First-principles data

Task: estimate the GFN1-xTB (tight binding) result for Ga3AlAs4 [Cm] (+1% biaxial strain in the (001) plane) (remark: without LO-TO splitting).
Answer: highest-frequency Γ mode without LO–TO splitting 314 cm⁻¹

Task: estimate the REBO (force field) result for a two-dimensional structure of MoS2 (in-plane uniaxial ε = +1%, ⊥ shortest lattice translation) (remark: without LO-TO splitting).
Answer: highest-frequency Γ mode without LO–TO splitting 502 cm⁻¹

Task: estimate the SevenNet-l3i5 (machine-learned potential) result for rhombohedral PbCdZrTe4 [R3m, No. 160] (remark: without LO-TO splitting).
Answer: highest-frequency Γ mode without LO–TO splitting 185 cm⁻¹

Q: What does MACE-MPA-0+D3(BJ) (machine-learned potential) give for monoclinic Zn4SeTe3 [Pm, No. 6] (remark: without LO-TO splitting)?
A: The highest-frequency Γ mode without LO–TO splitting is 204 cm⁻¹.

Task: estimate the DFT-PBEsol result for tetragonal GeSi5 [I-4m2, No. 119] (biaxial ε∥ = -1%, (110) plane) (remark: without LO-TO splitting).
Answer: highest-frequency Γ mode without LO–TO splitting 503 cm⁻¹

Q: What does DFT (LDA) give for cubic BaCaTi2O6 [Fm-3m, No. 225] (remark: without LO-TO splitting)?
A: The highest-frequency Γ mode without LO–TO splitting is 828 cm⁻¹.

Q: What does PET-OMat-S (machine-learned potential) give for rutile TiO2 [P42/mnm] (+0.75% biaxial strain in the (001) plane) (remark: without LO-TO splitting)?
A: The highest-frequency Γ mode without LO–TO splitting is 756 cm⁻¹.
In experiments on unstrained TiO2 (rutile, P42/mnm), the highest zone-centre phonon is 826 cm⁻¹ (single crystal, B2g mode).

Task: estimate the DFT-r2SCAN result for YN [Fm-3m] (on the lattice of LuN) (remark: without LO-TO splitting).
Answer: highest-frequency Γ mode without LO–TO splitting 262 cm⁻¹

Task: estimate the PET-MAD-S 1.6 (machine-learned potential) result for hexagonal WMoN2 [P-6m2, No. 187] (biaxial ε∥ = +1%, (0001) plane) (remark: without LO-TO splitting).
Answer: highest-frequency Γ mode without LO–TO splitting 505 cm⁻¹

Task: estimate the DFT-PBEsol result for hexagonal SnSb [P6/mmm, No. 191] (under 1.5 GPa pressure) (remark: without LO-TO splitting).
Answer: highest-frequency Γ mode without LO–TO splitting 143 cm⁻¹

Task: estimate the DFT-PBEsol result for tetragonal IrNiGeSi [P4mm, No. 99] (remark: without LO-TO splitting).
Answer: highest-frequency Γ mode without LO–TO splitting 328 cm⁻¹

Q: What does optB88-vdW give for tetragonal CsKHCl [P4mm, No. 99] (remark: without LO-TO splitting)?
A: The highest-frequency Γ mode without LO–TO splitting is 754 cm⁻¹.

Q: What does PET-OMat-S+D3(BJ) (machine-learned potential) give for hexagonal Ga2SeS [P-6m2, No. 187] (biaxial ε∥ = -0.5%, (0001) plane) (remark: without LO-TO splitting)?
A: The highest-frequency Γ mode without LO–TO splitting is 341 cm⁻¹.
In the lab, unstrained GaSe0.5S0.5 (alloy, layered hexagonal, P63/mmc) shows a highest zone-centre phonon of 340 cm⁻¹ (Raman spectroscopy).

Task: estimate the BKS (force field) result for α-quartz SiO2 (remark: without LO-TO splitting).
Answer: highest-frequency Γ mode without LO–TO splitting 1228 cm⁻¹
Experimentally, SiO2 (P3221) has a highest zone-centre phonon of 1157 cm⁻¹ (1.5 K, infrared reflectivity fit).

Q: What does DFT-PBE give for trigonal Se (remark: without LO-TO splitting)?
A: The highest-frequency Γ mode without LO–TO splitting is 230 cm⁻¹.
In the lab, it shows a highest zone-centre phonon of 29.5 meV (trigonal, A1 mode, Raman).

Task: estimate the PBE+D3(BJ) result for trigonal Cd2AsCl [P3m1, No. 156] (under 1.5 GPa pressure) (remark: without LO-TO splitting).
Answer: highest-frequency Γ mode without LO–TO splitting 214 cm⁻¹

Task: estimate the MACE-MPA-0+D3(BJ) (machine-learned potential) result for trigonal Hg3Zn3S5Se [P3m1, No. 156] (remark: without LO-TO splitting).
Answer: highest-frequency Γ mode without LO–TO splitting 322 cm⁻¹

Q: What does PET-OMAD-S (machine-learned potential) give for θ-Al2O3 [C2/m, No. 12] (remark: without LO-TO splitting)?
A: The highest-frequency Γ mode without LO–TO splitting is 811 cm⁻¹.
Experimentally, Al2O3 (corundum, R-3c) has a highest zone-centre phonon of 751 cm⁻¹ (ceramic, Raman backscattering).

Task: estimate the SevenNet-l3i5 (machine-learned potential) result for Tl3AsO3 [R3m] (remark: without LO-TO splitting).
Answer: highest-frequency Γ mode without LO–TO splitting 653 cm⁻¹

Task: estimate the PET-MAD-S 1.6 (machine-learned potential) result for monoclinic InGaNAs [Cm, No. 8] (remark: without LO-TO splitting).
Answer: highest-frequency Γ mode without LO–TO splitting 574 cm⁻¹

Q: What does PET-MAD-S 1.6 (machine-learned potential) give for rhombohedral KNbO3 (remark: without LO-TO splitting)?
A: The highest-frequency Γ mode without LO–TO splitting is 569 cm⁻¹.
In experiments on it, the highest zone-centre phonon is 600 cm⁻¹ (A1(TO) frequency).

Q: What does DFT-PBEsol give for tetragonal SrTi2HfO6 [P4/mmm, No. 123] (remark: without LO-TO splitting)?
A: The highest-frequency Γ mode without LO–TO splitting is 847 cm⁻¹.

Task: estimate the PET-OMat-S (machine-learned potential) result for hcp Y [P63/mmc] (-1.5% uniaxial strain along [11-20]) (remark: without LO-TO splitting).
Answer: highest-frequency Γ mode without LO–TO splitting 138 cm⁻¹

Task: estimate the DFT-r2SCAN result for NiCu2 [Fm-3m] (remark: without LO-TO splitting).
Answer: highest-frequency Γ mode without LO–TO splitting 265 cm⁻¹

Q: What does GFN1-xTB (tight binding) give for hexagonal close-packed Ru (remark: without LO-TO splitting)?
A: The highest-frequency Γ mode without LO–TO splitting is 197 cm⁻¹.

Q: What does PET-MAD-S 1.6 (machine-learned potential) give for orthorhombic LiSb2 [Cmcm, No. 63] (remark: without LO-TO splitting)?
A: The highest-frequency Γ mode without LO–TO splitting is 286 cm⁻¹.

Task: estimate the rev-vdW-DF2 result for tetragonal Sn5SeTe4 [I4/mmm, No. 139] (remark: without LO-TO splitting).
Answer: highest-frequency Γ mode without LO–TO splitting 125 cm⁻¹

Q: What does PET-OMat-S (machine-learned potential) give for CoPdSi2 [P4/mmm] (remark: without LO-TO splitting)?
A: The highest-frequency Γ mode without LO–TO splitting is 378 cm⁻¹.

Q: What does EAM (force field) give for fluorite-type Al2Cu [Fm-3m] (remark: without LO-TO splitting)?
A: The highest-frequency Γ mode without LO–TO splitting is 322 cm⁻¹.

Q: What does PET-OMat-S (machine-learned potential) give for Ru2NiSi6 [I4/mmm] (remark: without LO-TO splitting)?
A: The highest-frequency Γ mode without LO–TO splitting is 335 cm⁻¹.

Task: estimate the rVV10 result for trigonal NbSn2S6 [P-3m1, No. 164] (under 2 GPa pressure) (remark: without LO-TO splitting).
Answer: highest-frequency Γ mode without LO–TO splitting 358 cm⁻¹

Task: estimate the MACE-MPA-0 (machine-learned potential) result for Au4PbSiSb4 [Amm2] (remark: without LO-TO splitting).
Answer: highest-frequency Γ mode without LO–TO splitting 358 cm⁻¹